Computed values

When Cu2MgBaP2 [P-3m1] (-1% (11-20) biaxial strain) is calculated with PET-MAD-S 1.6 (machine-learned potential), the volume is 18 Å³ per atom.
When AlCu2Sc [Fm-3m] is calculated with HSE06 hybrid DFT, the volume is 15 Å³ per atom.
When NaBaLaCl6 [P3] is calculated with GGA-PBEsol, the volume is 25 Å³ per atom.
Experimentally, unstrained MoV2O8 (Cmm2) has a volume of 13.18 Å³/atom (diffraction). We ran CHGNet 0.3.0 (machine-learned potential) on MoV2O8 [Cmm2] (+1% (001) biaxial strain) and found that its volume is 14 Å³ per atom.
We ran HSE06 hybrid DFT on ZnCdSi2As4 [I-4] (+1% (100) biaxial strain) and found that its volume is 23 Å³ per atom.
When CaMg3Se4 [Cm] is calculated with GGA-PBEsol, the volume is 28 Å³ per atom.
When W2VNb [Cmmm] is calculated with r2SCAN+rVV10, the volume is 16 Å³ per atom.
We ran PET-MAD-S 1.6 (machine-learned potential) on PbZn4S4Te [R3m] and found that its volume is 24 Å³ per atom.
We ran BEEF-vdW on CoCu2Br4 [I-42m] and found that its volume is 27 Å³ per atom.
When CuRh2Nb [P4/mmm] is calculated with DFT-LDA, the volume is 14 Å³ per atom.
We ran HISS on AlMgPt6 [Fm-3m] and found that its volume is 15 Å³ per atom.
We ran r2SCAN meta-GGA on Ca3HgF8 [Pm-3m] and found that its volume is 14 Å³ per atom.